DFT results

compound  space group  functional  remark  volume [Å³/atom]  experiment
Tl2CdSnSe4  I-42m  DFT (PBE)  -  29.8  -
Zn2P2S6  C2/m  HSE06+D3  -  18.9  -
thorium disilicide (ThSi2)  P6/mmm  HSE06+D3  -  19.4  volume = 20.38 Å³/atom (diffraction)
Heusler Rh2MnSn  Fm-3m  vdW-DF-cx  -  14.9  volume = 15.27 Å³/atom (diffraction)
Rb3Sb2Br9  P-3m1  DFT (PBE)  -  39.2  volume = 37.89 Å³/atom (diffraction)
rock-salt europium telluride  Fm-3m  r2SCAN meta-GGA  -  34.7  volume = 35.68 Å³/atom (diffraction)
lithium trihydrogen selenite (Li(H2SeO3)(HSeO3))  Pc  HSE06 hybrid DFT  -  11.5  volume = 10.82 Å³/atom (diffraction)
Rb2TeI6  Fm-3m  HSEsol  -  42.6  -
LaTi2Al20  Fd-3m  vdW-DF2  -  18.1  volume = 17.52 Å³/atom (298 K, diffraction)
MoF5  C2/m  r²SCAN+U+rVV10  -  13.3  volume = 14.65 Å³/atom (diffraction)
half-Heusler TiNiSb  -  BLYP  -  18.4  volume = 16.87 Å³/atom (diffraction)
cubic Laves phase SmRh2  -  HSE06 hybrid DFT  -  17.8  volume = 17.86 Å³/atom (diffraction)
α-yttrium trialuminide  -  MACE-MPA-0 (a learned potential that was trained on PBE), at its own relaxed structure and not DFT's  -  19.5  -
YSi2  P6/mmm  B3LYP  -  19.8  volume = 17.71 Å³/atom (diffraction)
sinoite (disilicon dinitride oxide)  -  LAK  -  11.9  volume = 11.76 Å³/atom (diffraction)
chalcopyrite AgInSe2  I-42d  DFT (PBE)  -  28.9  volume = 27.00 Å³/atom (diffraction)
hexagonal close-packed yttrium  -  LAK  -  35.2  volume = 33.79 Å³/atom (diffraction)
WAl4  Cm  PBE0  -  15.9  -
wolframite InTaO4  P2/c  r²SCAN+D4  -  12.0  volume = 11.98 Å³/atom (diffraction)
seligmannite PbCuAsS3  -  DFT (PBEsol)  -  21.9  volume = 22.49 Å³/atom (diffraction)
HoNiSb  F-43m  rev-vdW-DF2  -  20.7  volume = 20.46 Å³/atom (diffraction)
Li3NiCoMnO6  C2  LAK  -  8.6  -
monoclinic silver orthovanadate  -  HSE06+D3  -  14.3  volume = 14.58 Å³/atom (100 K, diffraction)
titanium(III) oxychloride (TiOCl)  Pmmn  RPBE  it relaxed far from the starting structure  20.6  volume = 17.06 Å³/atom (diffraction)
Heusler Ru2MnSi  -  HSE06+D3  -  12.3  -
Cu2MnAl Heusler alloy  Fm-3m  vdW-DF-cx  -  12.6  volume = 13.17 Å³/atom (diffraction)
lime (calcium oxide)  -  MACE-MPA-0 (a learned potential that was trained on PBE), at its own relaxed structure and not DFT's  -  14.1  volume = 13.97 Å³/atom (293 K, diffraction)
orthorhombic iridium monosilicide  -  r2SCAN meta-GGA  -  14.1  volume = 13.99 Å³/atom (diffraction)
ytterbium(II) chloride (YbCl2)  Pbca  AM05  -  24.8  volume = 25.61 Å³/atom (diffraction)
γ-cesium lead iodide  -  DFT (PBE)  -  50.3  volume = 44.39 Å³/atom (293 K, diffraction)
defect stannite HgIn2Te4  -  LAK  -  38.5  HgIn2Te4 (I-4): volume = 33.81 Å³/atom (diffraction)
B2 YRh  Pm-3m  r2SCAN meta-GGA  -  19.9  volume = 19.77 Å³/atom (diffraction)